W2SbP2 (space group P63/mmc) by vdW-DF2 => density of states within about 0.2 eV of the Fermi level 0.707 states/eV per atom
W2Hf (space group Fd-3m, cubic), constrained to the HfV2 lattice by r²SCAN => density of states within about 0.2 eV of the Fermi level 0.382 states/eV per atom
NbW2S6, sheet by MS2 => density of states within about 0.2 eV of the Fermi level 0.320 states/eV per atom
ZrFe2Si2 (space group I4/mmm, tetragonal) by WC+SOC => density of states within about 0.2 eV of the Fermi level 0.746 states/eV per atom
ordered Zr0.5Ti0.5Si (space group Pmn2_1, orthorhombic), (010) in-plane biaxial strain of +2% by r²SCAN => density of states within about 0.2 eV of the Fermi level 0.281 states/eV per atom
Ir by PW91 => density of states within about 0.2 eV of the Fermi level 0.965 states/eV per atom, mean Fermi velocity 7.622 10⁵ m/s, shear modulus (Hill average) 215.5 GPa, Young's modulus (Hill average) 535.0 GPa, elastic constant C11 574.8 GPa, elastic constant C12 230.1 GPa [experiment: shear modulus 210 GPa (fcc, 298 K, annealed), Young's modulus 528 GPa, C11 600 GPa (single crystal, 294 K), C12 242 GPa (single crystal, 300 K)]
Ni3Au3Fe2 (space group P-4m2, tetragonal) by SCAN => density of states within about 0.2 eV of the Fermi level 0.838 states/eV per atom, spin polarisation near the Fermi level -68.25 %, largest spin moment on one atom 3.359 μB
VMoS2Se2 (space group P-6m2, hexagonal), (0001) in-plane biaxial strain of -1.2% by PBE+D3(BJ) => density of states within about 0.2 eV of the Fermi level 0.279 states/eV per atom, spin polarisation near the Fermi level 2.02 %, largest spin moment on one atom 0.719 μB, energy relative to the unstrained cell 3.821 meV/atom, mean in-plane stress, positive in tension -2.787 GPa
ZrHfSe2Te2 (space group P2/m, monoclinic), -1.2% [001] uniaxial strain by r2SCAN+D3(BJ) => density of states within about 0.2 eV of the Fermi level 0.084 states/eV per atom, energy relative to the unstrained cell 1.224 meV/atom, uniaxial stress, positive in tension -1.134 GPa
NiCo2Mo3 (space group Cmmm, orthorhombic) by GGA-PBEsol => density of states within about 0.2 eV of the Fermi level 0.778 states/eV per atom
Co3YB2 (space group P6/mmm, hexagonal) by GGA-PBE => density of states within about 0.2 eV of the Fermi level 0.580 states/eV per atom
VNbSe2Te2 (space group P-6m2, hexagonal), external pressure of 3 GPa by r²SCAN => density of states within about 0.2 eV of the Fermi level 0.544 states/eV per atom, spin polarisation near the Fermi level -5.73 %, largest spin moment on one atom 1.127 μB
AuCuIn4 (space group I422) by GGA-PBE => density of states within about 0.2 eV of the Fermi level 0.401 states/eV per atom
NiPt2IrSi2 (space group R-3m, rhombohedral) by LAK => density of states within about 0.2 eV of the Fermi level 0.561 states/eV per atom
PbGe2C (space group P3m1), at 4 GPa by r2SCAN+rVV10 => density of states within about 0.2 eV of the Fermi level 0.414 states/eV per atom, mean Fermi velocity 7.969 10⁵ m/s
ordered Ta1.5Nb1.5Ge (space group R32, rhombohedral), +1.5% [0001] uniaxial strain, lateral dimensions fixed by GGA-PBEsol => density of states within about 0.2 eV of the Fermi level 1.216 states/eV per atom, energy relative to the unstrained cell 2.840 meV/atom, uniaxial stress, positive in tension 3.912 GPa
LaAu3SiAl (space group P2/m) by r2SCAN+D4 => density of states within about 0.2 eV of the Fermi level 0.359 states/eV per atom
TiWSSe3 (space group P3m1, trigonal), (0001) in-plane biaxial strain of +2% by PBE+D3(BJ) => density of states within about 0.2 eV of the Fermi level 0.204 states/eV per atom, energy relative to the unstrained cell 9.622 meV/atom, mean in-plane stress, positive in tension 3.912 GPa
FeCoPt (space group P3m1) by r²SCAN => density of states within about 0.2 eV of the Fermi level 0.903 states/eV per atom, mean Fermi velocity 3.322 10⁵ m/s, spin polarisation near the Fermi level -64.65 %, largest spin moment on one atom 3.035 μB
CoRu (space group Cmmm, orthorhombic) by r²SCAN => density of states within about 0.2 eV of the Fermi level 1.022 states/eV per atom, mean Fermi velocity 4.704 10⁵ m/s, spin polarisation near the Fermi level -23.84 %, largest spin moment on one atom 2.070 μB
AlGaNAs (space group P-6m2, hexagonal), constrained to the GaAlNP lattice by GGA-PBE (remark: doubtful) => density of states within about 0.2 eV of the Fermi level 0.085 states/eV per atom
Pt (space group Fm-3m) by LAK => density of states within about 0.2 eV of the Fermi level 1.852 states/eV per atom, mean Fermi velocity 4.066 10⁵ m/s, shear modulus (Hill average) 28.04 GPa, Young's modulus (Hill average) 80.53 GPa, elastic constant C11 245.4 GPa, elastic constant C12 191.8 GPa [experiment: shear modulus 63.7 GPa (single crystal, 300 K, inelastic X-ray scattering), Young's modulus 168 GPa (fcc), C11 346 GPa (single crystal), C12 245.8 GPa (single crystal, 300 K, inelastic X-ray scattering)]
Ge2S2TeSe, sheet, -0.8% biaxial strain in its plane by DFT-LDA => density of states within about 0.2 eV of the Fermi level 0.323 states/eV per atom, energy relative to the unstrained cell 1.895 meV/atom, mean in-plane stress, positive in tension -0.883 N/m
SnMgN2 (space group P-6m2, hexagonal) by GGA-PBEsol (remark: doubtful) => density of states within about 0.2 eV of the Fermi level 0.049 states/eV per atom
OsTcO6 (space group P4/mmm) by r²SCAN => density of states within about 0.2 eV of the Fermi level 0.286 states/eV per atom
In2Al2N3P (space group Pmm2), +2.25% biaxial strain in the (001) plane, other dimensions held by DFT-LDA => density of states within about 0.2 eV of the Fermi level 0.076 states/eV per atom
SnPb3Ca2Sb2 (space group P-4m2, tetragonal), shear strain of +0.75% between the [110] and [001] directions by GGA-PBE => density of states within about 0.2 eV of the Fermi level 0.567 states/eV per atom, energy relative to the unstrained cell 0.039 meV/atom, shear stress 0.081 GPa
BiNaTe2 (space group P4/mmm, tetragonal) by LAK (remark: doubtful) => density of states within about 0.2 eV of the Fermi level 0.177 states/eV per atom
Sn4Au (space group Ccce, orthorhombic), constrained to the IrSn4 lattice by GGA-PBE (remark: doubtful) => density of states within about 0.2 eV of the Fermi level 0.383 states/eV per atom
corundum-type Ti2O3 (space group R-3c, rhombohedral) by r²SCAN (remark: doubtful) => density of states within about 0.2 eV of the Fermi level 0.283 states/eV per atom
InNiCoZr2 (space group Cmmm, orthorhombic), (001) in-plane biaxial strain of -0.75% by vdW-DF2 => density of states within about 0.2 eV of the Fermi level 0.735 states/eV per atom
Nb2Mo2S5Se3, sheet by PW91 => density of states within about 0.2 eV of the Fermi level 0.560 states/eV per atom